Calculated properties

According to M06-2X, C$_{11}$H$_{20}$N$_2$Te$_3$ (P1, No. 1) has a computed bandgap of 4.21 eV.
At the LDA level, AlAg (Pm-3m, No. 221) shows a density of states within about 0.2 eV of the Fermi energy of 0.442 states/eV per atom and a Fermi-surface average of v$_F$ of 7.784 10⁵ m/s.
According to PBEsol, IrMnZr (Imma, No. 74) has a density of states within about 0.2 eV of the Fermi energy of 0.982 states/eV per atom and a largest atomic spin magnetic moment of 2.155 μ_B.
At the TASK level, Ba$_3$Te$_2$O$_9$ (R-3m, No. 166) (remark: doubtful) shows a reciprocal of the direction-averaged inverse hole effective mass of 1.715 m_0.
According to HSEsol, Al$_2$MgO$_4$ (R3m, No. 160) (-1.2% uniaxial strain along [11-20]) has an atomic volume of 9.2 A^3/atom. Experimentally, unstrained Al2MgO4 (Fd-3m) has a volume of 9.42 Å³/atom (diffraction).
According to r²SCAN, AlZr$_3$N (Cmcm, No. 63) (+3% uniaxial strain along [010]) has a density of states within about 0.2 eV of the Fermi energy of 0.551 states/eV per atom, an E$_{strained}$ − E$_{unstrained}$ of 8.038 meV/atom and a uniaxial normal stress (compression negative) of 4.671 GPa.
According to PBEsol, SnSi$_2$O$_6$ (C2, No. 5) has a ρ of 3.533 g/cm^3, an average nearest-neighbour interatomic distance of 1.662 angstrom, a unit-cell edge length a of 9.198 angstrom, a lattice constant b of 4.869 angstrom, a lattice parameter c of 5.687 angstrom and a cell angle beta (conventional cell) of 90.69 degrees.
At the revTPSS level, CuIr (Pm-3m, No. 221) (remark: doubtful: it includes the strain energy of another functional's geometry) shows a formation energy per atom of 0.31 eV/atom.
According to mBEEF, Al$_6$Cu$_2$CoIr (P3m1, No. 156) (+2.25% shear strain between [0001] and [1-100]) has a density of states within about 0.2 eV of the Fermi energy of 0.251 states/eV per atom.
According to PBEsol, Cr$_3$HfC$_2$N$_2$ (C2/m, No. 12) has a density of states within about 0.2 eV of the Fermi energy of 0.407 states/eV per atom.
At the r²SCAN level, Ga6BN2As5 (Cm) shows an atomic volume of 17.8 A^3/atom.
At the HSE06 level, TiAl3-type InPd$_3$ (+3.6% shear strain between [100] and [001]) shows a density of states within about 0.2 eV of the Fermi energy of 0.278 states/eV per atom and a Fermi-surface average of v$_F$ of 9.221 10⁵ m/s.
According to r²SCAN, CuBiSrS$_2$Se (Cmcm, No. 63) has a computed smallest valence-to-conduction band gap at the same k-point of 1.527 eV.
At the r²SCAN level, Cu$_4$AgIr$_3$ (Cm, No. 8) (+1% biaxial strain in the (001) plane) shows a unit-cell edge length a of 18.43 angstrom, a lattice constant b of 2.714 angstrom, a lattice parameter c of 4.485 angstrom, a ρ of 14.36 g/cm^3, an average nearest-neighbour interatomic distance of 2.603 angstrom and a d$_{min}$(Cu–first shell) of 2.596 angstrom.
According to PBEsol, In$_2$AsP (Pmc2$_1$, No. 26) has a ΔE relative to the Cm configuration of -2.305 meV/atom.
At the HSE06 level, Al$_5$Ru$_6$P (Immm, No. 71) shows a formation energy per atom of -0.86 eV/atom.
At the r2SCAN+rVV10 level, Ga$_4$N$_2$PSb (R3m, No. 160) shows an atomic volume of 17.2 A^3/atom.
According to B3PW91, SiSn (P63mc) (+2% biaxial strain in the (0001) plane) has a computed bandgap of 0.86 eV.
According to r2SCAN+D3(BJ)-ATM, C4H6N2Se4 (P-1) (at 1 GPa) has a reciprocal of the direction-averaged inverse hole effective mass of 1.467 m_0.
According to LDA+SOC, GaNi$_2$Mo (P4/mmm, No. 123) has a density of states within about 0.2 eV of the Fermi energy of 0.812 states/eV per atom and a Fermi-surface average of v$_F$ of 3.755 10⁵ m/s.
According to rVV10, C$_{12}$H$_{11}$Cl$_3$CoN$_6$ (P-1, No. 2) has a lowest optical phonon frequency at Γ (imaginary shown as negative) of 17.50 1/cm.
According to PET-OMAD-S (machine-learned potential), Cd3Zn5S4Se4 (P3m1) (at 2 GPa) has an atomic volume of 22.1 A^3/atom.
At the r2SCAN+D3(BJ) level, C$_{16}$H$_6$Cl$_2$N$_4$ (P2$_1$/c, No. 14) (at 1 GPa) shows a lowest optical phonon frequency at Γ (imaginary shown as negative) of 20.18 1/cm.
At the HSE06 level, Pd$_8$Ta (I4/mmm, No. 139) shows an atomic volume of 15.0 A^3/atom.